Within DFT-HSE06, cubic TiNi2 in Fd-3m (-0.8% uniaxial strain along [001]) is found to have a computed electronic band gap of 0.0 eV.
Within AM05+U, trigonal Yb2O2Se in P-3m1 (remark: 4f levels left out) is found to have a computed E_g^dir of 1.470 eV.
cubic H in Pa-3 (at 3 GPa) was studied in PBEsol+D3 (remark: doubtful: the pseudopotential, basis or grid may have caused an error), where its volume equals 6 A^3/atom.
Within DFT-PBEsol, trigonal Cd3N2 in P-3m1 (on the lattice of Ca3N2) is found to have a density of states within about 0.2 eV of the Fermi energy of 0.103 states/eV per atom.
CuPd2Sn in Fm-3m was studied in DFT-r2SCAN, where its volumetric mass density equals 10.66 g/cc, its average distance from each atom to its closest neighbor equals 2.714 Å, its a-axis length equals 6.267 Å and its average nearest-neighbor distance at the 8-coordinate Cu site equals 2.714 Å. In the lab, CuPd2Sn (cabriite) shows a density of 10.7 g/cm³.
MgTe in F-43m (+0.8% biaxial strain in the (001) plane) was studied in DFT (LDA), where its volume equals 32 A^3/atom. As measured, unstrained MgTe (P63mc) has a volume of 33.00 Å³/atom (diffraction).
Within PET-MAD-S 1.6+D3(BJ) (machine-learned potential), tetragonal Cs2PtF4Cl2 in I4/mmm (remark: without LO-TO splitting) is found to have a top zone-centre optical mode of 553 cm-1.
Within DFT-HSE06, chalcopyrite ZnSnAs2 in I-42d (+1% biaxial strain in the (001) plane) is found to have a perpendicular strain ε_⊥ along the (001) normal of -0.934 %.
Within DFT-PBEsol, Fe3Al2Sn in P-3m1 is found to have a formation energy of -0.2 eV per atom.
rhombohedral CsRb2Na3Sb2 in R-3m was studied in DFT-HSE06, where its computed electronic band gap equals 0.9 eV.
monoclinic SnZn3TeSe3 in Pm was studied in AM05, where its volume equals 26 A^3/atom.
Within DFT-r2SCAN, rhombohedral KIO3 in R3c is found to have a one-third of the trace of the high-frequency dielectric tensor of 3.291, a direction-averaged n(0) of 1.814 and an optical birefringence (extraordinary minus ordinary) of -0.138. As measured, KIO3 (monoclinic) has a refractive index of 1.828 (single crystal, at 589 nm, middle principal value).
Al5C3N in P63mc (-1% uniaxial strain along [11-20]) was studied in DFT-r2SCAN, where its volume equals 11 A^3/atom. Experimentally, unstrained Al5C3N (P63mc) has a volume of 11.22 Å³/atom (diffraction).
monoclinic Zr3HfSi4 in Pm was studied in DFT-r2SCAN, where its volume equals 17 A^3/atom.
Within WC, rutile SnO2 in P42/mnm (+3.6% uniaxial strain along [001], other dimensions held) is found to have a computed electronic band gap of 0.4 eV. As measured, unstrained SnO2 (rutile, P42/mnm) has a band gap of 3.7 eV.
orthorhombic Pb6S2TeSe3 in Amm2 was studied in DFT-PBEsol, where its frequency of the highest optical mode at Γ in the computed cell equals 181.6 cm-1.